DFT results

| formula | space group | system | functional | remark | result | expt. |
|---|---|---|---|---|---|---|
| TiNbRu3Ga | Amm2 | -1.5% uniaxial strain along [001] | DFT-PBEsol | without LO-TO splitting | highest Γ-point phonon frequency 285 1/cm | - |
| HgP2 | Pna2_1, orthorhombic | +1.5% uniaxial strain along [001], other dimensions held | DFT-PBEsol | without LO-TO splitting | highest Γ-point phonon frequency 450 1/cm | - |
| NbVC | I-42d, tetragonal | - | optB88-vdW | doubtful: it includes the strain energy of another functional's geometry | E_f -0.46 eV/atom | - |
| SnS | P2_1/m, monoclinic | - | vdW-DF2 | - | V/N 29.2 Å^3/atom | SnS (Pnma): volume = 24.19 Å³/atom (diffraction) |
| Ti3CuRh2 | P4/mmm | - | PBEsol+SOC | - | calculated VBM–CBM gap 0.00 eV | - |
| ZnLa2VO6 | R-3 | - | hybrid DFT (HSE06) | - | density 6.789 g/cm^3; average nearest-neighbor distance 2.030 Å; lattice parameter along the a axis 5.599 Å; cell length c 13.25 Å; mean Zn-site bond distance (CN = 6) 2.081 Å | - |
| ordered Zn0.5Cd0.5P2 | Pc, monoclinic | - | vdW-DF-C09 | - | E_f -0.11 eV/atom | - |
| C15b MgCu4Sn | - | +2% biaxial strain in the (001) plane | DFT-PBEsol | - | lowest ω_opt(Γ) (< 0 if imaginary) 68.37 1/cm | - |
| Cu2CdGeSe3Te | Cm, monoclinic | -1% uniaxial strain along [010] | DFT (r2SCAN) | - | V/N 24.3 Å^3/atom | - |
| Cu3TaSe2Te2 | Cmm2, orthorhombic | - | rMS-RPBEl | doubtful: it includes the strain energy of another functional's geometry | E_f -0.35 eV/atom | - |
| BaLaCuSe3 | Cmcm | - | DFT (r2SCAN) | - | E_f -1.87 eV/atom | - |
| Zn2STe | P3m1 | +2.4% biaxial strain in the (11-20) plane | Stillinger-Weber (force field) | - | V/N 24.9 Å^3/atom | - |
| IrCuZn4Si2 | P-6m2 | - | vdW-DF-cx | - | DOS within ~0.2 eV of EF 0.281 states/eV per atom | - |
| Ta2O5 | C2/m, monoclinic | at 3 GPa | DFT (r2SCAN) | - | density 7.941 g/cm^3; average nearest-neighbor distance 1.910 Å; minimum first-shell coordination distance d_min of O 1.891 Å; longest center-to-vertex distance in the O coordination polyhedron 2.060 Å; volume change -24.63 % | Ta2O5 (β (orthorhombic)) at ambient pressure: density = 8.18 g/cm³ (296 K) |
| MgScRh | P-62m | - | DFT (r2SCAN) | - | V/N 18.3 Å^3/atom | - |
| KAlS2 | I-4m2, tetragonal | - | DFT-PBEsol | - | E_f -1.25 eV/atom | - |